{"formula": "C₃Si₇", "sg": "Cm, no. 8", "xc": "DFT-r2SCAN", "calculated band gap [eV]": 0.00}
{"formula": "Pb6S2SeTe3", "sg": "C2/m", "xc": "revTPSS", "calculated band gap [eV]": 0.64}
{"formula": "InSnCrCl6", "sg": "P3", "case": "+1.5% shear strain between [1-100] and [11-20]", "xc": "vdW-DF-cx", "calculated band gap [eV]": 1.35}
{"formula": "Pb3Ge5Se2Te6", "sg": "Cm", "case": "+1% uniaxial strain along [100], other dimensions held", "xc": "DFT-HSE06", "calculated band gap [eV]": 0.74}
{"formula": "Co₄PdCu", "sg": "P6̄, no. 174", "xc": "DFT (LDA)", "calculated band gap [eV]": 0.00}
{"formula": "Ga₄SeS₃", "sg": "C2/m, no. 12", "case": "C2/m-ordered, unlike-pair fraction 44%", "xc": "evGW0@r²SCAN", "calculated band gap [eV]": 2.72}
{"formula": "Bi₃Te₂S₂", "sg": "C2/m, no. 12", "xc": "DFT-r2SCAN", "calculated band gap [eV]": 0.00}
{"formula": "chalcopyrite silver gallium telluride", "xc": "DFT-PBEsol", "calculated band gap [eV]": 0.27, "experimental value": "band gap = 1.32 eV"}
{"formula": "NbRu₄Al₃", "sg": "P4/mmm, no. 123", "xc": "OFR2", "calculated band gap [eV]": 0.00}
{"formula": "Na₂AlF₅", "sg": "Immm, no. 71", "case": "with the lattice vectors of Ag₂AlF₅", "xc": "DFT-HSE06", "calculated band gap [eV]": 8.54}
{"formula": "V5Mn4Cu", "sg": "P4/mmm", "xc": "DFT-HSE06", "calculated band gap [eV]": 0.00}
{"formula": "BaTiS₄", "sg": "C2/c, no. 15", "case": "+2% biaxial (100) strain at constant perpendicular cell length", "xc": "DFT-HSE06", "calculated band gap [eV]": 2.28}